Simulation summary

formula & symmetry & system & theory & calculated energy gap [eV] & measured \\
\hline
CaCu2S2Se2Si & C2 & - & HSE06 hybrid DFT & 2.73 & - \\
Y8WNi8Bi7 & F-43m & - & HSE06 hybrid DFT & 0.23 & - \\
LaIr3Al2 & P6/mmm & - & r2SCAN meta-GGA & 0.00 & - \\
As23Cd12Mn & P1 & - & HSE06 hybrid DFT & 0.61 & - \\
BeGe2N4Zn & Pc & - & G0W0 with spin-orbit coupling & 4.25 & - \\
MoPd3 & R-3m & - & r²SCAN+rVV10 & 0.00 & - \\
AgGaMg2S4 & I-42m & - & G0W0 with spin-orbit coupling & 3.73 & - \\
Li4GaF7 & F-43m & - & HSE06 hybrid DFT & 8.81 & - \\
Ga2GeO5 & Pnnm & - & HSE06 hybrid DFT & 4.51 & - \\
AlCa16O48Sn14Ta & P-1 & treated as non-magnetic & r²SCANh & 4.26 & - \\
HgIn4SeTe2 & P2/m & - & HSE06 hybrid DFT & 0.00 & - \\
BaN2Ti & P21/c & - & HSE06 hybrid DFT & 2.64 & - \\
ClNTh & R-3m & - & HSE06 hybrid DFT & 3.03 & ClNTh (P4/nmm): band gap 3.79 eV (UV-vis diffuse reflectance) \\
jeppeite (K2O13Ti6) & C2/m & - & HSE06 hybrid DFT & 4.55 & band gap 3.5 eV (powder) \\
Bi2O2(TeO3) & Aem2 & - & HSE06+D3 & 3.16 & band gap 3.21 eV \\
Ge3Se2Te & P3m1 & - & HSE06 hybrid DFT & 0.77 & - \\